Computed values

orthorhombic HfPt2 (Cmcm, No. 63); DFT-r2SCAN (remark: metallic, and in good metals electrons carry most of the heat); κ_e (Wiedemann–Franz, 300 K) 23 W/(m K); ratio of bulk modulus to shear modulus 3.54; longitudinal acoustic velocity 4.03 km s⁻¹; transverse sound velocity 1.83 km s⁻¹; average speed of sound 2.06 km s⁻¹; Debye temperature θ_D 238 K; minimum lattice thermal conductivity κ_min 0.64 W/(m K)
FePS3 (P-1); r2SCAN+rVV10; largest magnetic moment from the spin density integrated over an atomic sphere 3.43 μB [measured: FePS3 (monoclinic layered, C2/m): ordered moment 4.52 μB (single crystal, for Fe, 2 K, single-crystal neutron diffraction)]
tetragonal FeNb3Ta4 (P4/mmm, No. 123); DFT-r2SCAN; average volume of tantalum atoms by Bader partitioning 17.9 Å^3; average volume of niobium atoms by Bader partitioning 16.8 Å^3; average volume of iron atoms by Bader partitioning 15.2 Å^3
litidionite (CuKNaO10Si4); DFT-r2SCAN; electron effective mass m_e* at 3° from a 6.0 m_0; electron mass 13° off the ab-plane normal 27 m_0
tetragonal Ni2Se4V (P-42m, No. 111); r2SCAN+rVV10; net magnetization 0.00 Bohr magnetons per atom
orthorhombic Nb5Te (Cmmm, No. 65); DFT-r2SCAN; partial DOS of Nb 4d states at E_F per eV and Nb atom 0.64; partial DOS of Te 5s states at E_F per eV and Te atom 0.022; partial DOS of Te 5p states at E_F per eV and Te atom 0.069
tetragonal H5PdRb3 (P4/mbm, No. 127); DFT-r2SCAN; average volume of rubidium atoms by Bader partitioning 29.2 Å^3; average volume of palladium atoms by Bader partitioning 28.1 Å^3; average volume of hydrogen atoms by Bader partitioning 12.8 Å^3
monoclinic Cl4SeSm2 (C2/c, No. 15); r2SCAN+rVV10; Sm–Cl nearest-neighbor distance 2.75 Å; Sm–Se nearest-neighbor distance 2.88 Å